Computed values

Mg₃Rh₄Th (R3̄m) / r²SCAN / field gradient Vzz (Th) 15.2 ×10²¹ V/m² / field gradient's asymmetry (Th) 0.00 / quadrupole coupling size (Th) 1145 MHz / highest NQR line (Th) 344 MHz
Ir₄Sc₃Sn (R3̄m) / r²SCAN / reflectance (450 nm) 39 % / reflectance (550 nm) 47 % / reflectance (633 nm) 49 % / reflectance (650 nm) 51 %
CuGaGeTi (P4/nmm) / r²SCAN / permittivity at 633 nm (ε1) 5.4 / permittivity at 633 nm (ε2) 19
inverse weberite MnGaF₅·2H₂O / r2SCAN+U / largest spin moment within a sphere 4.29 μB / mean spin splitting in the top 1 eV of filled states 0.009 eV / mean spin splitting in the bottom 1 eV of empty states 0.009 eV / best other order less best altermagnet 0.2 meV per magnetic atom
ZnSn(SO4)2 (R-3) / r²SCAN / field gradient Vzz (Zn) -1.00 ×10²¹ V/m² / field gradient's asymmetry (Zn) 0.00 / quadrupole coupling size (Zn) 2.94 MHz / highest NQR line (Zn) 0.883 MHz / field gradient Vzz (Sn) 2.44 ×10²¹ V/m² / field gradient's asymmetry (Sn) 0.00
CuO₆Sr₂Ta (Fm3̄m) / r²SCAN / field gradient Vzz (Sr) 0.00 ×10²¹ V/m² / field gradient Vzz (Cu) 0.026 ×10²¹ V/m² / field gradient's asymmetry (Cu) 0.00 / quadrupole coupling size (Cu) 0.136 MHz / highest NQR line (Cu) 0.068 MHz / field gradient Vzz (Ta) -0.26 ×10²¹ V/m²
LaSr₃Zn₄ (P4/mmm) / r²SCAN / magnetisation 0.016 T / spin polarisation at Fermi level 4 %
cubic perovskite GeO₃Sr / r²SCAN / bulk modulus 193 GPa [measured: bulk modulus = 194 GPa (powder X-ray diffraction in a diamond anvil cell)]
CuPdY (Cmcm) / r²SCAN / volume 19 Å³/atom
FrO₂PtRb₂ (Pnnm) / r2SCAN+rVV10 / hole mass (along a) 6.9 m_e / hole mass (along c) 10 m_e / hole mass (along b) 16 m_e
B₂FeTa₂ (P4/mbm) / r²SCAN / field gradient Vzz (Ta) -5.40 ×10²¹ V/m² / field gradient's asymmetry (Ta) 0.49 / quadrupole coupling size (Ta) 414 MHz / highest NQR line (Ta) 86.5 MHz / field gradient Vzz (Fe) -0.69 ×10²¹ V/m² / field gradient's asymmetry (Fe) 0.00
Mg₂O₉Ti₄ (P3̄c1) / r2SCAN+U shifted to the HSE06 gap / refractive index at 589 nm (across c) 1.83 / refractive index at 589 nm (along c) 0.34